| crystal | symmetry | case | method | remark | volume [Å³ per atom] | experiment |
|---|---|---|---|---|---|---|
| barium silicide | P6/mmm, No. 191 | - | r²SCAN | - | 25.0 | volume 26.87 Å³/atom (diffraction) |
| W2MnB2 | Pbam, No. 55 | - | GGA-PBE | - | 10.7 | W2MnB2 (P4/mbm): volume 10.58 Å³/atom (diffraction) |
| ordered Ge0.5Si0.5O2 | F-43m, No. 216 | - | SevenNet-l3i5 (machine-learned potential) | - | 19.1 | - |
| PtHgIn | P3m1 | - | r²SCAN | - | 22.2 | - |
| Ba4As3 | I-43d, No. 220 | -1.5% uniaxial strain along [001] | PBE+D4 | - | 35.4 | - |
| In6PAs5 | Cm, No. 8 | -1.5% biaxial strain in the (100) plane | MACE-MPA-0 (machine-learned potential) | - | 28.8 | - |
| GaScAl2O6 | R3 | +1.6% biaxial strain in the (11-20) plane | GGA-PBE | - | 10.1 | - |
| Pb2SnTiO6 | P4mm, No. 99 | -2% uniaxial strain along [100] | PET-OMAD-S (machine-learned potential) | - | 13.1 | - |
| Sb2AlAs3 | I-4m2 | - | PET-OMAD-S (machine-learned potential) | - | 28.0 | - |
| LaIr5 | P6/mmm, No. 191 | - | GGA-PBEsol | - | 17.5 | volume 17.63 Å³/atom (diffraction) |
| W3ZrSe8 | Pmm2, No. 25 | -1% uniaxial strain along [001] | GFN1-xTB (tight binding) | - | 19.9 | - |
| Mn2Ir5GeP2 | Pbam, No. 55 | - | GGA-PBE | - | 14.6 | - |
| NbW3SSe7 | P3m1, No. 156 | -1% uniaxial strain along [1-100] | GFN1-xTB (tight binding) | - | 18.2 | - |
| YAl2BN4 | Pm, No. 6 | - | GGA-PBE | - | 12.3 | - |
| CuAu-ordered GaAlAs2 | P-4m2 | -2% biaxial strain in the (001) plane | GGA-PBE | - | 23.1 | - |
| Zn5S2Se2Te | R3m, No. 160 | - | Stillinger-Weber (force field) | - | 23.0 | - |
| boron nitride | P-6m2, No. 187 | +2% biaxial strain in the (0001) plane | optB88-vdW | - | 9.2 | unstrained BN (F-43m): volume 5.91 Å³/atom (diffraction) |
| PtPd5Ge2Si | Pm, No. 6 | - | GGA-PBE | - | 15.2 | - |
| Li6CdZn | R-3m | -1.2% biaxial strain in the (0001) plane | GGA-PBEsol | - | 16.5 | - |
| BaSrZrTiO6 | Pmm2 | - | SevenNet-l3i5 (machine-learned potential) | - | 14.1 | - |
| PbBi2ZrO6 | R3 | R3 order with 40% unlike pairs | SevenNet-0+D3(BJ) (machine-learned potential) | - | 15.7 | - |
| CdCo3O4 | P3m1, No. 156 | - | PW91 | not the ground state | 12.7 | - |
| Sr2GaTaO6 | I4/m | - | PET-OMat-S (machine-learned potential) | - | 12.7 | volume 12.27 Å³/atom (298 K, diffraction) |
| ordered Mg0.2Zn0.8O | R3m, No. 160 | +2% biaxial strain in the (10-10) plane | MACE-MPA-0 (machine-learned potential) | - | 12.6 | - |
| Pb2TiO4 | I4/mmm, No. 139 | - | PET-OMat-S (machine-learned potential) | - | 14.4 | - |
| HfZrNb2O8 | Cm, No. 8 | - | GGA-PBEsol | doubtful: this method may have relaxed the cell to another structure than the given one | 13.3 | - |
| ordered Sn0.5Ge0.5Te | R-3m, No. 166 | -1% biaxial strain in the (11-20) plane | GGA-PBEsol | - | 27.9 | - |
| MoRu | P-6m2, No. 187 | - | MACE-MPA-0 (machine-learned potential) | - | 14.9 | - |
| Ag2InGaS4 | I-4, No. 82 | -0.8% uniaxial strain along [001] | PBE+D3(BJ) | - | 22.8 | - |
| AgNbP2 | R-3m | - | vdW-DF-C09 | - | 16.8 | - |
| zirconium mononitride | P6_3/mmc, No. 194 | - | PBE+rVV10L | - | 12.0 | ZrN (Fm-3m): volume 11.99 Å³/atom (diffraction) |
| hexagonal lanthanum(III) chloride | P6_3/m, No. 176 | -1.6% biaxial strain in the (0001) plane | PET-MAD-S 1.6 (machine-learned potential) | - | 26.5 | - |